Crystal & Space group & Case & lab value & Method & Remark & Result \\
\hline
TiTaBa$_2$O$_6$ & P4/mmm, no. 123 & - & - & PBEsol & - & density of states within about 0.2 eV of the Fermi energy 0.212 states/eV per atom; isotropic shear modulus μ (Hill approximation) 110.4 GPa; Hill-averaged Young's modulus 275.8 GPa; c$_{11}$ 357.5 GPa; c$_{12}$ 103.6 GPa; c$_{13}$ 99.44 GPa \\
Ni$_{12}$Fe$_3$Mn & P4/mmm, no. 123 & - & - & HISS & - & density of states within about 0.4 eV of the Fermi energy 0.137 states/eV per atom; spin polarisation near the Fermi level 41.56 %; largest local spin magnetic moment μ$_{spin}$ 4.062 μB \\
PtCo$_3$Mo$_3$ & R3m, no. 160 & at 8 GPa & - & PBEsol & - & calculated energy gap 0.00 eV \\
SnScBaF & P4/nmm, no. 129 & - & - & r2SCAN & - & bulk modulus 40 GPa \\
hexagonal diamond silicon & P6$_3$/mmc, no. 194 & +0.75% shear strain between [11-20] and [0001] & - & HSE06 & - & average nearest-neighbour interatomic distance 2.349 Å; smallest first-neighbour distance of silicon 2.349 Å; longest Si bond length in the first coordination shell 2.369 Å \\
InBiCa$_2$S$_5$ & Cmc2$_1$, no. 36 & at 6 GPa & - & PBE0-1/3 & - & calculated energy gap 3.52 eV \\
ScIn3AlN5 & Imm2 & - & - & r2SCAN+SOC & - & formation energy per atom -0.69 eV/atom \\
GeHfO3 & Pm-3m & - & - & BLYP & - & conduction-band effective mass 0.29 m₀ \\
zinc cyanamide (ZnCN$_2$) & I$\bar{4}$2d, no. 122 & - & volume = 13.16 Å³/atom (293 K, diffraction) & LDA & - & mean atomic volume 12.5 Å^3/atom \\
MgNb$_4$C$_2$As & P$\bar{6}$m2, no. 187 & on the lattice of Nb4ZnC2As & - & BEEF-vdW & - & density of states within about 0.2 eV of the Fermi energy 0.340 states/eV per atom \\
Ga$_2$Ni$_2$ScSr & P$\bar{3}$m1, no. 164 & - & - & r2SCAN & - & volumetric mass density 5.634 g cm⁻³; average nearest-neighbour interatomic distance 2.657 Å; unit-cell parameter a 4.257 Å; lattice parameter c 7.313 Å; average Ni-site bond length (7 nearest neighbors) 2.609 Å \\
C$_6$H$_2$B$_2$F$_2$Se$_4$ & P$\bar{1}$, no. 2 & - & - & r2SCAN+D3(BJ) & doubtful & hole effective mass m$_h$* harmonically averaged over directions 1.808 m₀ \\
W$_4$TiTa & C2/m, no. 12 & - & - & PBEsol & - & density of states within about 0.2 eV of the Fermi energy 0.659 states/eV per atom \\
CdHgMgTe$_3$ & P3m1, no. 156 & - & - & PBEsol & - & mean atomic volume 34.1 Å^3/atom \\
Al$_5$Ir$_2$Nb & I4/mmm, no. 139 & on the lattice of NbNi2Al5 & - & SCAN+rVV10 & - & density of states within about 0.2 eV of the Fermi energy 0.081 states/eV per atom \\
Al$_2$LuYO$_6$ & P$\bar{3}$m1, no. 164 & -1% uniaxial strain along [1-100] & - & PBEsol & - & hole effective mass m$_h$* harmonically averaged over directions 1.226 m₀; strain energy per atom 0.718 meV/atom; applied uniaxial stress (σ > 0 for tension) -1.833 GPa \\
Mn$_2$YC$_2$ & I4/mmm, no. 139 & spins ferromagnetic & - & TASK & - & density of states within about 0.4 eV of the Fermi energy 0.492 states/eV per atom; spin polarisation near the Fermi level -48.26 %; largest local spin magnetic moment μ$_{spin}$ 1.566 μB \\
Na2TaVS4 & P-6m2 & - & - & PBEsol & doubtful: two programs disagree under PBEsol & 50th-percentile optical transition energy 2.886 eV \\
W2CoPtNi2 & P4mm & - & - & LDA & - & μ$_{orb}$ of the most magnetic element 0.025 μB; Poisson's ratio ν$_H$ in the Hill approximation 0.329; v$_L$ (polycrystal) 5.239 km s⁻¹; transverse elastic wave velocity in the polycrystal 2.647 km s⁻¹; Debye temperature from elastic constants 380.1 K \\
Ba2LuO3F & P4/nmm & - & - & SevenNet-l3i5 (machine-learned potential) & without LO-TO splitting & ω$_{max}$(Γ) 559 cm-1 \\
CuBa$_2$F$_6$ & I4/mmm, no. 139 & - & - & OFR2 & - & formation energy per atom -3.15 eV/atom \\
grattarolaite (Fe$_3$PO$_7$) & - & - & ordered moment = 4.14 μB (for Fe, at 4.5 K, by neutron diffraction, on a powder) & r2SCAN & not the ground state & largest local spin magnetic moment μ$_{spin}$ 4.167 μB \\
InPd$_2$Mn & I4/mmm, no. 139 & - & InPd2Mn (Fm-3m): ordered moment = 4.3 μB (powder, for Mn, neutron diffraction) & PBEsol & - & density of states within about 0.2 eV of the Fermi energy 0.382 states/eV per atom; mean magnitude of the group velocity on the Fermi surface 5.321 10⁵ m/s; spin polarisation near the Fermi level -18.09 %; largest local spin magnetic moment μ$_{spin}$ 3.766 μB; magnetocrystalline anisotropy per atom (positive favours an easy axis over an easy plane) -0.156 meV/atom; uniaxial magnetocrystalline anisotropy constant K$_u$ (positive for easy axis) -1.610 MJ/m³ \\
zinc-blende beryllium sulfide & - & +1.5% biaxial strain in the (111) plane, other dimensions held & - & r2SCAN & - & calculated minimum vertical band gap 6.112 eV \\